Within r²SCAN+D3(BJ), Mo1 S4 Sn1 (Amm2, orthorhombic) is found to have a density of 4.518 g/cm³, a mean distance to the nearest neighbour of 2.450 Å, a lattice constant a of 3.382 Å, a lattice constant b of 12.12 Å, a lattice constant c of 6.151 Å and a mean distance from the Sn site to its 6 nearest neighbours of 2.625 Å. Within GGA-PBEsol, Ca1 O3 Pd1 (P6₃mc, hexagonal) is found to have a lowest optical phonon at the zone centre (negative if imaginary) of -196.3 cm⁻¹, a mean electronic relative permittivity of 5.679 and a long-wavelength refractive index (mean over directions) of 2.383. WZrS2Se2 (P3m1) (+1.6% biaxial strain in the (0001) plane, other dimensions held) was studied in GFN1-xTB (tight binding) (remark: doubtful: it relaxed to a cell whose proportions differ from the given one's by over 8%), where its lowest optical phonon at the zone centre (negative if imaginary) equals 19.27 cm⁻¹. VW (Pm-3m) was studied in SCAN, where its volume equals 14.2 Å³/atom. Within r²SCAN, As2 Ga1 In4 P3 (R3m, rhombohedral) (-1.5% uniaxial strain along [11-20]) is found to have an energy relative to the unstrained cell of 1.669 meV/atom and a uniaxial stress, positive in tension of -1.395 GPa. Within r²SCAN, Cu1 S7 Sn1 Y3 (P6₃, hexagonal) (+3% biaxial strain in the (0001) plane, other dimensions held) is found to have a static dielectric constant of 17.4. Within LC-ωPBE, Sb4TeSe5 (Cm) is found to have a calculated band gap of 3.66 eV. Measurements on CaMgC2O6 (R-3) find a thermal conductivity of 5.1 W/(m K) (polycrystal, 308 K, measured on a machined disk). Measurements on unstrained CaMgC2O6 (dolomite, R-3) find a thermal conductivity of 4.7 W/(m K) (single crystal, in the basal plane, 298 K) and a thermal conductivity of 4.3 W/(m K) (single crystal, along c, 298 K). dolomite (CaMgC₂O₆) (+1% uniaxial strain along [0001]) was studied in PET-OMAD-S (machine-learned potential), where its mean lattice thermal conductivity at 300 K equals 5.798 W/(m K), its lattice thermal conductivity across the c axis at 300 K equals 6.000 W/(m K), its lattice thermal conductivity along the c axis at 300 K equals 5.395 W/(m K) and its mean lattice thermal conductivity at 300 K with a single isotope of each element equals 5.829 W/(m K).